Computed values

In experiments on YAsO4 (I41/amd), a = 7.039, c = 6.272 Å (chernovite, single crystal). chernovite-(Y) (YAsO₄) was studied in optB86b-vdW, where its a-axis length equals 7.073 angstrom and its c lattice constant equals 6.319 angstrom.
Experiment gives PbAlO(BO3) (Pnma) a = 6.921, b = 5.713, c = 8.021 Å (295 K, powder neutron diffraction, on the paper's own axes). mullite-type PbAlO(BO₃) was studied in optB86b-vdW, where its a-axis length equals 6.836 angstrom, its b-axis lattice constant equals 5.772 angstrom and its c lattice constant equals 8.210 angstrom.
Experiment gives TlCl (Pm-3m) a = 3.83 Å (CsCl type, 298 K). CsCl-type TlCl was studied in r2SCAN0, where its a-axis length equals 3.841 angstrom.
When TaMn2 (P63/mmc) is measured, a = 4.87, c = 7.96 Å (C14). Within revPBE+D3, TaMn₂ (P6₃/mmc, No. 194) is found to have an a-axis length of 4.759 angstrom and a c lattice constant of 7.838 angstrom.
Within LDA, KAg₁₁V₄O₁₆ (Pbca, No. 61) is found to have an a-axis length of 10.160 angstrom, a b-axis lattice constant of 16.077 angstrom and a c lattice constant of 10.337 angstrom.
Measurements on AgF (Fm-3m) find a = 4.92 Å (cF8). Within optB86b-vdW, rock-salt AgF is found to have an a-axis length of 4.942 angstrom.
Measurements on UO2 (Fm-3m) find a = 5.47 Å (cubic). Within PBE0, UO₂ (Fm3̄m, No. 225) is found to have an a-axis length of 5.462 angstrom.
Measurements on CsAuI3 (I4/mmm) find a = 8.285, c = 12.085 Å (tetragonal distorted perovskite, single crystal, 298 K, single-crystal X-ray diffraction). tetragonal CsAuI₃ perovskite (I4/mmm, No. 139) was studied in MS2, where its a-axis length equals 8.252 angstrom and its c lattice constant equals 12.157 angstrom.
As measured, Ti2O3 (R-3c) has a = 5.16, c = 13.57 Å. Within optB86b-vdW, corundum-type Ti₂O₃ is found to have an a-axis length of 5.077 angstrom and a c lattice constant of 13.884 angstrom.
Measurements on LiLuF4 (I41/a) find a = 5.132, c = 10.59 Å (scheelite type). Within r2SCAN+rVV10, LiLuF₄ (I4₁/a, No. 88) is found to have an a-axis length of 5.084 angstrom and a c lattice constant of 10.479 angstrom.
As measured, Fe2(SeO3)3 (P63/m) has a = 7.872, c = 7.326 Å (single crystal, single-crystal X-ray diffraction). Fe₂(SeO₃)₃ (P6₃/m, No. 176) was studied in rev-vdW-DF2, where its a-axis length equals 7.872 angstrom and its c lattice constant equals 7.383 angstrom.
Measurements on GdAgGe (P-62m) find a = 7.154, c = 4.237 Å (single crystal, single-crystal X-ray diffraction). Within optB86b-vdW, GdAgGe (P-62m) is found to have an a-axis length of 7.164 angstrom and a c lattice constant of 4.223 angstrom.
In the lab, Y2O3 (Ia-3) shows a = 10.603 Å (cubic). C-type Y₂O₃ was studied in r2SCAN+rVV10, where its a-axis length equals 10.584 angstrom.
Experimentally, CrOCl (Pmmn) has a = 3.179 Å (on the paper's own axes). Within MS2, CrOCl (Pmmn, No. 59) is found to have an a-axis length of 3.190 angstrom, a b-axis lattice constant of 3.880 angstrom and a c lattice constant of 8.213 angstrom.
In the lab, BaCrO4 (Pnma) shows a = 9.103, b = 5.526, c = 7.337 Å (diffraction, on the paper's own axes). barite-type BaCrO₄ was studied in r2SCAN+D4, where its a-axis length equals 9.074 angstrom, its b-axis lattice constant equals 5.505 angstrom and its c lattice constant equals 7.304 angstrom.
Experimentally, HgSO4 (Pmn21) has a = 6.581, b = 4.785, c = 4.821 Å (diffraction, on the paper's own axes). Within SCAN, HgSO₄ (Pmn2₁, No. 31) is found to have an a-axis length of 6.590 angstrom, a b-axis lattice constant of 4.805 angstrom and a c lattice constant of 4.849 angstrom.
Experiment gives Ir (Fm-3m) a = 3.83 Å. fcc Ir (Fm3̄m, No. 225) was studied in revPBE, where its a-axis length equals 3.882 angstrom.
As measured, AgI (F-43m) has a = 6.496 Å (miersite, sphalerite type, 298 K, X-ray diffraction). AgI (F-43m) was studied in RPBE, where its a-axis length equals 6.792 angstrom.
As measured, Ba2YGaTe5 (Cmc21) has a = 4.441, b = 20.035, c = 14.053 Å (153 K, diffraction, on the paper's own axes). Within PBE0, Ba₂YGaTe₅ (Cmc2₁, No. 36) is found to have an a-axis length of 4.473 angstrom, a b-axis lattice constant of 20.435 angstrom and a c lattice constant of 14.213 angstrom.
As measured, KH (Fm-3m) has a = 5.708 Å (fcc). Within PBE+D3, rock-salt KH is found to have an a-axis length of 5.585 angstrom.
When Co2VGa (Fm-3m) is measured, a = 5.779 Å. Within rev-vdW-DF2, Co2VGa (Fm-3m) is found to have an a-axis length of 5.726 angstrom.
Experimentally, Mn3Ir (Pm-3m) has a = 3.77 Å. Within LDA, L12 Mn₃Ir is found to have an a-axis length of 3.566 angstrom.
TaCl3 (C2/m) was studied in PBEsol, where its a-axis length equals 6.119 angstrom, its c lattice constant equals 6.766 angstrom and its unit cell parameter beta equals 104.47 degrees.
In the lab, Eu3Fe5O12 (Ia-3d) shows a = 12.498 Å (garnet). Within RPBE, Eu₃Fe₅O₁₂ garnet is found to have an a-axis length of 12.712 angstrom.